DFT results

Formula  Space group  Method  Volume [Å³/atom]  experiment
perovskite KNiF3  -  LAK  13.0  -
K2Au2SnS4  #2  BEEF-vdW  29.7  volume = 26.85 Å³/atom (diffraction)
β-CdTeO3  -  AM05  15.0  volume = 14.95 Å³/atom (293 K, diffraction)
Ga4SnSe7  Pc  rev-vdW-DF2  26.9  volume = 26.25 Å³/atom (293 K, diffraction)
K2EuSiSe5  #14  GGA-PBEsol  27.3  volume = 28.44 Å³/atom (171 K, diffraction)
Heusler Co2MnSi  #225  PET-OMATPES (a learned potential that was trained on r2SCAN), at its own relaxed structure and not DFT's  10.9  volume = 11.09 Å³/atom (diffraction)
Ti2AlC MAX phase  #194  BEEF-vdW  13.9  -
body-centered cubic K  -  LAK  73.5  volume = 71.77 Å³/atom (66 K, diffraction)
Cs2Ba3(P2O7)2  #19  optB86b-vdW  17.5  volume = 17.60 Å³/atom (296 K, diffraction)
rock-salt BaTe  -  vdW-DF2  46.9  volume = 42.62 Å³/atom (diffraction)
BaV2O6·H2O  #19  rVV10  13.7  -
SrFe2As2  I4/mmm  rVV10  19.2  volume = 19.04 Å³/atom (diffraction)
NbNi3  #59  r2SCAN+rVV10  11.9  volume = 12.32 Å³/atom (diffraction)
α-Cs3Sb2Cl9  #150  HSE  35.4  volume = 33.68 Å³/atom (diffraction)
Sm4GaSbS9  #41  r2SCAN-L  23.0  volume = 22.52 Å³/atom (293 K, diffraction)
huntite-type GdFe3(BO3)4  -  vdW-DF2  10.7  volume = 9.87 Å³/atom (297 K, diffraction)
K6Yb3P5S20  #15  GGA-PBE  29.8  -
ScAg2  I4/mmm  revPBE+D3  17.8  -
orthorhombic SrPbO3  #62  RPBE  15.9  volume = 14.54 Å³/atom (diffraction)
orthorhombic As2O5  -  optB86b-vdW  12.4  volume = 12.07 Å³/atom (diffraction)
Heusler Ru2HfSn  Fm-3m  optB88-vdW  16.7  -
bixbyite Lu2O3  -  r²SCAN  13.9  volume = 14.04 Å³/atom (diffraction)
LaVI5O16  P21/c  vdW-DF2  16.7  volume = 15.52 Å³/atom (293 K, diffraction)
HoN  Fm-3m  B3LYP  14.7  volume = 14.44 Å³/atom (diffraction)